DFT (r2SCAN) predicts that BCr5S8 (F-43m) has a V/N of 16.7 Å^3/atom.

DFT (PBE) gives ThPd2Al3 (P6/mmm) (no spin) a V/N of 18.4 Å^3/atom.

DFT (PBE) predicts that the Sc-Ni-Zn compound ScNiZn (Pnma) has a V/N of 15.7 Å^3/atom.

DFT (r2SCAN) gives cerium lead boride (Ce3PbB) (Pm-3m) a V/N of 27.6 Å^3/atom.

DFT (r2SCAN) gives copper tantalum sulfide (CuTaS3) (Cmcm) a V/N of 16.6 Å^3/atom. Experimentally, CuTaS3 (Pnma) has a volume of 19.80 Å³/atom (diffraction).

DFT (r2SCAN) predicts that sodium calcium antimonide (NaCaSb) (P-62m) has a V/N of 28.8 Å^3/atom.

r2SCAN+D4 gives AsO4Sb (P21/m) a V/N of 14.8 Å^3/atom. In experiments on it, the volume is 14.65 Å³/atom (diffraction).

r2SCAN+U predicts that FeGeO6Ra2 (Pmc21) has a V/N of 16.6 Å^3/atom.